Simulation summary

Within DFT-r2SCAN, GaTi$_{4}$GeN$_{2}$ (space group P$\bar{6}$m2, #187) is found to have a density of electronic states g(E) within roughly 0.2 eV on either side of the Fermi level of 0.466 states/eV per atom.

In experiments on undoped CuBS2 (I-42d), the band gap is 3.61 eV (powder, UV-Vis diffuse reflectance). Within DFT-HSE06, the Sb$_{\mathrm{B}}$ defect in chalcopyrite CuBS$_{2}$ (substitution level 1/8) is found to have a calculated maximum gap around the Fermi energy of 1.561 eV and a calculated energy gap between occupied and unoccupied states of 1.561 eV.

Within SCAN0, the Si$_{\mathrm{As}}$ defect in Ca$_{2}$K$_{2}$PAs (space group P4mm, #99) (substitution level 1/4) (remark: doubtful) is found to have a calculated maximum gap around the Fermi energy of 1.302 eV and a calculated energy gap between occupied and unoccupied states of 0.000 eV.

CoSnGe (space group F$\bar{4}$3m, #216) was studied in HSEsol, where its density of electronic states g(E) within roughly 0.2 eV on either side of the Fermi level equals 0.400 states/eV per atom and its mean Fermi velocity ⟨v$_{F}$⟩ equals 7.624 10⁵ m/s.

AlCu$_{2}$Co (space group R3m, #160) was studied in DFT-PBEsol, where its bulk modulus B equals 156 GPa.

Within DFT-PBEsol, Al$_{5}$PtIr$_{4}$ (space group P4/mmm, #123) is found to have an elastic stiffness constant C$_{33}$ of 270.5 GPa, an elastic stiffness constant C$_{44}$ of 118.5 GPa, a Poisson's ratio (Voigt–Reuss–Hill average) of 0.313, a longitudinal wave velocity of the polycrystalline aggregate of 5.240 km/s, a polycrystalline shear wave velocity of 2.736 km/s and a Debye temperature from elastic constants of 381.8 K.

Within DFT-r2SCAN, In$_{3}$ZnCo$_{8}$Mn$_{4}$ (space group Pm$\bar{3}$m, #221) is found to have a density of electronic states g(E) within roughly 0.4 eV on either side of the Fermi level of 0.903 states/eV per atom, a spin polarization around the Fermi energy of -46.13 % and a largest local magnetic moment (spin contribution) of 3.592 μ_B.

Within DFT (LDA), a sheet of LaAt3 (space group Cmcm) (2 layers) is found to have an orientationally averaged effective hole mass (harmonic average) of 0.335 m₀.

Within MS1, the Nb$_{\mathrm{Ta}}$ defect in Au$_{4}$Ta (space group I4/mmm, #139) (substitution level 1/5) is found to have a density of electronic states g(E) within roughly 0.4 eV on either side of the Fermi level of 0.455 states/eV per atom.

The neutral V$_{\mathrm{Ag}}$ defect in BiAgCa (space group Cmc2$_{1}$, #36) (24-atom supercell, referenced to the pure elements) was studied in r²SCAN+SOC (remark: doubtful: it includes the strain energy of another functional's geometry), where its formation energy E$_{f}$ equals -0.18 eV.

In experiments on undoped Al4C3 (R-3m), the band gap is 2.3 eV (single crystal, optical absorption). The Br$_{\mathrm{C}}$ defect (5-fold site) in rhombohedral Al$_{4}$C$_{3}$ (substitution level 1/27) was studied in DFT-r2SCAN, where its calculated maximum gap around the Fermi energy equals 1.758 eV and its calculated energy gap between occupied and unoccupied states equals 0.000 eV.

When Al0.2Ga0.8As (alloy, F-43m) is measured, the band gap is 1.7 eV (film, host layers of quantum well solar cell). Within DFT-r2SCAN, an AlGa$_{4}$As$_{5}$(010) slab (space group Cm, #8) (thickness t = 4.0 Å) is found to have a calculated band gap of 1.97 eV.